DFT results

When Hf₂SiGeO₈ (C222) is calculated with SevenNet-l3i5+D3(BJ) (machine-learned potential) (remark: without LO-TO splitting), the maximum zone-center phonon frequency (no LO-TO splitting) is 890 cm⁻¹.
When Cs₂InGaH₄ (Amm2) is calculated with GGA-PBEsol (remark: without LO-TO splitting), the maximum zone-center phonon frequency (no LO-TO splitting) is 1560 cm⁻¹.
We ran GGA-PBEsol on Na₂PbS₂ (P3̄m1) (remark: without LO-TO splitting) and found that its maximum zone-center phonon frequency (no LO-TO splitting) is 242 cm⁻¹.
We ran HSE06+D3(BJ) on NbS₂ (R3̄m) (at 0.5 GPa) (remark: without LO-TO splitting) and found that its maximum zone-center phonon frequency (no LO-TO splitting) is 435 cm⁻¹. Measurements on NbS2 (3-layer polytype, R3m) at ambient pressure find a highest zone-centre phonon of 450 cm⁻¹ (Raman spectroscopy).